Simulation summary

| formula | symmetry | case | theory | remark | result | lab value |
|---|---|---|---|---|---|---|
| beta-ZrF₄ (100) | - | reaction Zr(acac)2* + F* + Sn(acac)2(g) → Zr(acac)3* + SnF(acac)(g) at a top Zr atom (originally bonded to 6 F), simulation cell with a 1.54 nm² cross-section parallel to the surface | ωB97M-V//r2SCAN+rVV10 | not checked against measurements; a state may be metastable; crowded by its periodic images | reaction energy of the ligand's uptake -0.02 eV | - |
| amorphous In-Ga oxide (In:Ga = 1:1) | - | O atom (of those within 4 Å) whose 1s level changes most at an O vacancy holding one H (charge -1; with two electrons trapped on metals) | LAK on r2SCAN geometries | such values missed their lab check; a learned potential made the glass; some sites may ionize in a larger cell; most sites are probably less stable than at charge +1 | average absolute ¹⁷O quadrupole coupling constant C_Q for 10 sites 3.29 MHz; smallest magnitude of C_Q = e²qQ/h for ¹⁷O among 10 sites 1.40 MHz; ¹⁷O C_Q magnitude (max of 10 sites) 5.40 MHz; variability (1 SD) in the magnitude of the ¹⁷O QCC (C_Q) across 10 sites 1.54 MHz | - |
| BAs (boron arsenide) | F-43m | 30° Shockley partial dislocation, Burgers vector 1/6⟨112⟩, line along ⟨110⟩, glide plane (111), core structure: glide set, with its core atoms paired along the line, dipole array with cores 16 Å apart | HSE06 on r2SCAN geometries | this method missed its lab check | energy of the highest occupied state above the bulk valence band maximum, taken over both cores, for a bulk band gap of 1.84 eV 0.12 eV; E_LUMO − E_VBM(bulk), lowest over both cores (bulk Eg = 1.84 eV) 1.16 eV | - |
| gaseous Te(SH)2 | - | name: bis(sulfanyl)tellurium | r2SCAN-D4//ωB97X-D3(BJ) | not checked against measurements | ionisation energy (vertical) 8.68 eV; adiabatic ionization potential 8.16 eV; electron affinity (adiabatic) 1.58 eV; anion vertical electron detachment energy (VEDE) 2.58 eV | - |
| the gas-phase dissociation CF3CH2CHF2⁺ → CF3CH2CHF + F⁺ | - | parent molecule: 1,1,1,3,3-pentafluoropropane | ωB97M-V//ωB97X-D3(BJ) | not checked against measurements; the ion is at best metastable | 0 K dissociation energy 10.56 eV | - |
| Mo₅As₄ | I4/m | - | r2SCAN | - | lattice parameter along the a axis 9.621 angstrom; unit-cell edge length c 3.295 angstrom | a = 9.595, c = 3.284 Å (powder, X-ray diffraction) |
| Ru(0001) with a terrace Cl density of 1.0 per nm² | - | etch step *RuCl3 + *Cl → RuCl4(g) (the Ru is an adatom, and takes Cl from the terrace), simulation cell with a 1.01 nm² cross-section parallel to the surface | RPBE//r2SCAN+rVV10 | not checked against measurements; a structure isn't fully relaxed; the initial surface has a lower form; the open-shell product is less sure | ΔE_rxn (to separated products) 4.00 eV | - |
| the gas-phase dissociation BEtCl2 → BEtCl + Cl | - | - | CCSD(T)//ωB97X-D3(BJ) | not checked against measurements | dissociation energy at 0 K 5.19 eV | - |
| SiF₃I(a) → SiF₂I(a) + F(a) on the Si-terminated (111) face of TiSi₂, Strukturbericht C54 | - | - | RPBE//rev-vdW-DF2 | a lower path, on which other bonds change too, may exist; only an estimate, as no saddle converged; the reactant is unbound in this method, so this means little | Ea from the adsorbed reactant 0.94 eV | - |
| ceria (CeO₂) | Fm-3m | arsenic interstitial (Asᵢ) | DD-RSH-CAM | a lower state may be missing; this method missed its lab check on levels | no-phonon line energy for hole trapping by the defect in charge state +2 3.32 eV; relaxation energy for hole capture in charge state +2 1.01 eV; average phonon energy for hole capture in charge state +2 69 meV; Huang–Rhys factor S (lower bound, hole capture, q = +2) 14.6; classical NMP hole-capture barrier (initial charge state +2) 1.32 eV; luminescence band maximum for radiative capture of a hole by the defect with charge +2 2.31 eV | - |
| sublimation 1/2 Cu2(C10H21N2O)2(s) → CuC10H21N2O(g) (C10H21N2O has SMILES CC(C)N=C([N-]C(C)C)OC(C)C) | - | ordered model of a disordered molecular solid, P21/c symmetry, primitive-cell Z = 4 | PBE0-D4//rev-vdW-DF2 | the same calculation in rev-vdW-DF2 missed its lab check on differences between like compounds | sublimation energy at 0 K without ZPE 286.6 kJ/mol; approximate solid-to-gas enthalpy change at 298 K (static energy change − 2RT) 281.6 kJ/mol | - |
| Pb₂Pd | I4/mcm | relaxed using the r2SCAN functional | LAK + Boltzmann transport with a constant mean free path | not checked against measurements | orbital contribution to the transverse MR ratio (3-axis avg., B·λ = 100 T·nm) 2.9 %; orbital contribution to the transverse MR ratio (3-axis avg., B·λ = 1000 T·nm) 62 %; longitudinal orbital MR (three-axis average, field × mean free path = 100 T nm) 1.8 %; longitudinal orbital MR (three-axis average, field × mean free path = 1000 T nm) 27 % | - |
| chlorine-covered silicon (001)-2×1 surface with its in-plane lattice parameter changed by +1.5% | - | reaction SiH4(g) + Cl* → H* + SiH3Cl(g) (exchange with a surface group; the two bonds swap partners) at a surface Si atom, cell cross-section 2.44 nm² parallel to the surface | HSE06-D3(BJ)//r2SCAN+rVV10 | not checked against measurements | E_ads of the unreacted molecule (negative = bound) -0.17 eV; E(separated products) − E(separated reactants) 0.04 eV; energy of the adsorbed products relative to the separated reactants, before desorption -0.07 eV; ΔE_des of the gaseous product 0.11 eV | - |
| bcc thallium | - | relaxed using the r2SCAN functional | HSE06 | the lattice has imaginary phonons at 295 K in one or more functionals | ballistic-limit conductance per cross-sectional area, current crossing the (001) plane 0.757 ×10¹⁵ S/m²; ballistic-limit conductance per cross-sectional area, current crossing the (110) plane 0.804 ×10¹⁵ S/m²; ballistic-limit conductance per cross-sectional area, current crossing the (111) plane 0.762 ×10¹⁵ S/m² | - |
| Al₂O₃ (alumina) | R-3c | corundum structure, uniaxial compression along [0001], all other stress components relaxed | RPBE | past the first instability in r2SCAN | compressive true stress σ_true at 24% compressive strain 102.6 GPa; compressive true stress σ_true at 26% compressive strain 113.6 GPa; compressive true stress σ_true at 28% compressive strain 125.1 GPa; compressive true stress σ_true at 30% compressive strain 138.1 GPa | - |
| SbOF⁺ → SbO⁺ + F (gas phase) | - | - | ωB97M-V//ωB97X-D3(BJ) | not checked against measurements | 0 K dissociation energy 2.52 eV | - |
| gaseous AlHBr⁺ | - | singlet, cation of: bromohydridoaluminium | ωB97X-D3(BJ) | - | zero point energy (ZPE) 0.213 eV | - |
| substitutional Cl on Al sites at the Σ3 (111)[1-10] STGB in CsCl-structured NiAl | - | number of solute atoms per unit GB area = 1.76 nm⁻² | PBEsol + Landauer transport | the same calculation in r2SCAN missed its lab check on pure metals' clean boundaries; may not be converged | increase in resistance-area product over the clean boundary 0.43 fΩ m²; specific resistance 1.11 fΩ m²; average reflection probability R 54.6 %; Landauer conductance divided by cross-sectional area 0.4921 ×10¹⁵ S/m² | - |
| isolated Ir(ads) on biaxially strained Ta(110) (ε = −1.5%, compressive) | - | - | r2SCAN+rVV10 | - | shortest adatom–Ta bond length at the global-minimum site 2.45 angstrom; had at the global-minimum site (zero at the clean surface's outermost atom) 1.76 angstrom; Bader charge q in the most favorable site -1.20 e; magnitude of the adatom's Hirshfeld magnetic moment (spin only) at the lowest-energy site 0.00 Bohr magnetons | - |
| HfB₂ (hafnium diboride) | P6/mmm | ruthenium dopant on a hafnium site (RuHf), rich limits from the elemental reference phases or the onset of spontaneous vacancy formation, neglecting secondary compound phases | PBEsol on r2SCAN geometries | not checked against measurements; may not be converged with the cell's size | Ru impurity formation energy in the Hf-rich limit, referenced to bulk Ru 4.56 eV; Ru impurity formation energy in the B-rich limit, referenced to bulk Ru 1.33 eV | - |
| hydroxylated α-cristobalite SiO₂(101) (single silanols, 4.9 OH/nm²) | - | C atom (in C2H5Al; bonded to 2 H and Al) of the adsorbed product of the step O-AlMe2* + H → O-AlMe(CH2)* + H2 (earlier: AlMe3 monomer binds at O-H and loses Me as CH4), surface coverage 0.61 nm⁻² | r2SCAN+rVV10 | the product may have lower forms | C–H bond length 1.09 angstrom; C–Al bond length 1.95 angstrom; height above the topmost non-hydrogen atom of the adsorbate-free surface 1.8 angstrom | - |
| InGaZnO₄ in the amorphous phase | - | O atom (neighbours Ga at 1.93 Å (which has 5 O), Zn at 2.15 Å (4 O), In at 2.23 Å (6 O), In at 2.23 Å (4 O); 2.47 Å from the defect) at an O vacancy (charge +2; the missing O was bonded to 1 In, 1 Ga and 1 Zn; nearest metals Ga at 2.1 Å, Zn at 2.1 Å, In at 2.5 Å, Ga at 3.0 Å and Zn at 3.4 Å) | LAK with a full core hole on r2SCAN geometries | such values missed their lab check; a learned potential made the glass | O K-edge absorption onset shift relative to the same atom without the defect 0.03 eV; O K-edge XAS spectral centroid relative to that of the same atom in the absence of the defect -0.01 eV | - |
| dicobalt hexacarbonyl tert-butylacetylene adsorbed on bare RuAl(110) | - | coverage 1.00 per nm², intact | r2SCAN+rVV10 | this method missed its lab check; at best metastable, as a reacted form is lower in r2SCAN+rVV10 | E_slab+ads − E_slab − E_ads,free -4.23 eV | - |
| reaction Mo(N(CH3)2)4(g) + 8 N2O(g) → Mo(s) + 8 CO(g) + 12 H2(g) + 10 N2(g) | - | - | optB88-vdW//rev-vdW-DF2 | this method missed its lab check, putting depositions too far uphill | ΔEel for the reaction -6.66 eV; Gibbs reaction energy at 200 °C, all gases at 1 bar each -23.86 eV; Gibbs reaction energy at 300 °C, all gases at 1 bar each -26.77 eV; Gibbs reaction energy at 400 °C, all gases at 1 bar each -29.71 eV | - |
| AlSc | Pm-3m | aluminum interstitial (Alᵢ) | PBEsol + defect scattering theory | not checked against measurements; may not be converged with the cell's size; a host atom left its site as it relaxed; may depend on the cell's size; another form has nearly the same energy | dilute-limit defect resistivity per at.% 23.0 μΩ cm per at.% | - |
| gaseous Nb(NtBu)H2 | - | name: (tert-butylimido)dihydridoniobium | binary-encounter-Bethe (BEB) theory on Hartree-Fock orbitals with an ωB97M-V threshold | not checked against measurements; Hartree-Fock's electronic state may differ from DFT's | electron-impact ionization rate constant (Maxwellian EEDF, Te = 2 eV) 7.3e-16 m³/s; electron-impact ionization rate constant (Maxwellian EEDF, Te = 3 eV) 4.8e-15 m³/s; electron-impact ionization rate constant (Maxwellian EEDF, Te = 5 eV) 2.8e-14 m³/s; electron-impact ionization rate constant (Maxwellian EEDF, Te = 10 eV) 1.4e-13 m³/s | - |
| vacuum-separated HfO₂ (100) slab containing 6 cation planes and constructed from the antipolar orthorhombic structure (space group Pbca) | - | hkl in the 10.0 × 5.2 × 5.0 Å cell setting, 3 H₂O/26 Å² adsorbed on each face | one-shot HSE06 on r2SCAN+rVV10 orbitals and geometries | not checked against measurements; some molecules are loosely bound and turn easily; sensitive to the arrangement of H; the k-mesh can miss a band edge | ionization energy averaged over both surfaces 8.70 eV; χ (mean of both faces) 2.35 eV; theoretical bandgap energy (counting any surface states) 6.34 eV | - |
| CCHCO(ads) → CHC(ads) + CO(ads) on Ni(111) | - | - | rev-vdW-DF2 | not checked against measurements | ΔE of reaction with adsorbates at infinite separation -0.96 eV | - |
| isolated system of one neutral mercury atom and one neutral thallium atom | - | lowest-energy electronic state found | scalar-relativistic r2SCAN | - | HOMO eigenvalue at an interatomic distance of 1.6 Å -4.42 eV; HOMO eigenvalue at an interatomic distance of 1.8 Å -4.01 eV; HOMO eigenvalue at an interatomic distance of 2 Å -3.75 eV; HOMO eigenvalue at an interatomic distance of 2.2 Å -3.56 eV; HOMO eigenvalue at an interatomic distance of 2.4 Å -3.41 eV; HOMO eigenvalue at an interatomic distance of 2.6 Å -3.28 eV | - |
| an isolated pair of neutral Si atoms | - | lowest electronic state found, relative to the separate atoms | scalar-relativistic ωB97M-V | not checked against measurements | two-body interaction energy at 1.5 Å separation 4.556 eV; two-body interaction energy at 1.6 Å separation 1.693 eV; two-body interaction energy at 1.8 Å separation -1.478 eV; two-body interaction energy at 2 Å separation -2.861 eV | - |
| the gas-phase oxidative addition RhH(CO)3 + HI → RhH2I(CO)3 | - | - | transition-state theory with Eckart tunneling on r2SCAN-D4//ωB97X-D3(BJ) | the same calculation in ωB97M-V missed its lab check on rates; part of the path wasn't followed, so the barrier may be higher; overstated, as the saddle lies below the reactants; may be far slower at low pressure | log10 k at 100 °C (high-pressure limit, k in cm³ molecule⁻¹ s⁻¹) -9.8; log10 k at 200 °C (high-pressure limit, k in cm³ molecule⁻¹ s⁻¹) -10.3; log10 k at 300 °C (high-pressure limit, k in cm³ molecule⁻¹ s⁻¹) -10.7; log10 k at 400 °C (high-pressure limit, k in cm³ molecule⁻¹ s⁻¹) -11.1 | - |
| amorphous InGaZnO_x (In/Ga/Zn molar ratio 2/1/1) | - | O atom (neighbours Zn at 1.87 Å (which has 4 O), Ga at 1.95 Å (5 O), Zn at 2.07 Å (4 O), In at 2.28 Å (5 O); 2.17 Å from the defect) at an O vacancy (charge +2; the missing O was bonded to 1 In, 1 Ga and 2 Zn; nearest metals Zn at 1.9 Å, Ga at 2.0 Å, In at 2.0 Å, Zn at 2.7 Å and Zn at 3.7 Å) | LAK ΔSCF on r2SCAN geometries | not checked against measurements; a learned potential made the glass; includes a lasting rearrangement of the glass; without the cell's charged background, about 0.2 eV higher per unit of positive charge | oxygen 1s core-level binding energy minus its mean value in the film without defects 0.31 eV | - |